First-principles data

Formula; Symmetry; Functional; Remark; Result; lab value
BaEuAl4O8; P-31m; DFT-r2SCAN; the magnetic order is undecided; "largest local moment 6.79 Bohr magnetons; saturation magnetic polarisation Js 0.43 T; energy gain of the FM state over the most stable alternative spin configuration 0.0 meV per magnetic atom"; -
CsMo3O8; P-3m1; DFT-r2SCAN; -; net magnetic moment μ 0.00 Bohr magnetons per atom; -
Cu3Nb2O8; P-1; DFT-r2SCAN; -; "average potential for lithium uptake down to 0.05 V 1.31 V; lithium storage capacity with a lower cutoff voltage of 0.05 V 930 mAh/g; ΔV/V (Li half-cell, discharged to 0.05 V) 91 %"; -
Cs3ScBr6; Fm-3m; r2SCAN+rVV10; -; calculated smallest direct gap 3.83 eV; -
LiV(PO4)F2; P-1; r2SCAN+U; -; atomic volume 14.4 Å^3/atom; -
Li2Mo3Te7I6; P3; r2SCAN+D4; -; net magnetic moment μ 0.00 Bohr magnetons per atom; -
Na3Hg; Fm-3m; DFT-r2SCAN; -; atomic volume 27.4 Å^3/atom; -
BiPtI; P42/mmc; r2SCAN+rVV10; -; ΔHf -0.29 eV per atom; -
TbNbO4; Imm2; DFT-r2SCAN; -; atomic volume 22.1 Å^3/atom; TbNbO4 (C2/c): volume 12.99 Å³/atom (296 K, diffraction)
MoNCl3; P-1; DD-r2SCANH with spin-orbit coupling; -; DD-r²SCANH Eg(min. direct) − Eg(fundamental) 0.02 eV; -
B2SeS2; P21/m; DFT-HSE06; -; calculated smallest direct gap 2.53 eV; -
Ca2TeI2; P-3m1; r2SCAN+rVV10; -; atomic volume 37.0 Å^3/atom; -
Na4MgGe2Se6; C2; DFT-r2SCAN; -; net magnetic moment μ 0.00 Bohr magnetons per atom; -
Na2Ag2F9; Cm; DFT-r2SCAN; -; "ρ 4.33 g/cm³; decomposition energy (negative if stable) 67 meV per atom; cohesive energy per atom 2.90 eV per atom"; -
(CNCl)(CCl4); P3m1; r2SCAN+D4; -; net magnetic moment μ 0.00 Bohr magnetons per atom; -
SrBeMn2O4; I-42m; a learned potential, on a structure that the potential relaxed and DFT didn't; -; "volume after relaxation with a machine-learning interatomic potential instead of DFT 11.66 Å^3/atom; ΔEf with both energy and relaxation from an ML potential instead of DFT -2.463 eV per atom; ML-potential decomposition energy (negative if stable, structure relaxed by the potential and not by DFT) 113 meV per atom"; -
Ba2SrV2O8; R-3m; DFT-r2SCAN; -; "ρ 4.91 g/cm³; decomposition energy (negative if stable) 16 meV per atom; cohesive energy per atom 6.04 eV per atom"; -
CsPb; C2/c; DFT-PBE; -; atomic volume 53.5 Å^3/atom; -
Tl4Ca3O9; C2/m; DFT-r2SCAN; -; ΔHf -1.71 eV per atom; -
LiZrHTeO6; P1; r2SCAN+rVV10; -; "ρ 5.03 g/cm³; decomposition energy (negative if stable) 11 meV per atom; cohesive energy per atom 5.06 eV per atom"; -
BaAgH3; Pm-3m; DFT-HSE06; -; "ρ 5.90 g/cm³; decomposition energy (negative if stable) 44 meV per atom"; -
TaNbC; P2_13; DFT-PBE; -; atomic volume 13.7 Å^3/atom; -
BaIn2P2; P6_3/mmc; DFT-PBE; -; net magnetic moment μ 0.00 Bohr magnetons per atom; -
KCuFe2S4; I-4m2; DFT-r2SCAN; -; "largest local moment 3.39 Bohr magnetons; saturation magnetic polarisation Js 0.00 T; energy gain of the FM state over the most stable alternative spin configuration -426 meV per magnetic atom"; -